{"compound": "rhombohedral bismuth", "space_group": "R-3m", "observed": "volume 35.38 Å³/atom (diffraction)", "method": "r2SCAN", "mean atomic volume [A^3/atom]": 36.7}
{"compound": "Ga5AlAs6", "space_group": "P3m1", "method": "PBE", "hole conductivity effective mass (directional harmonic mean) [m_0]": 0.059}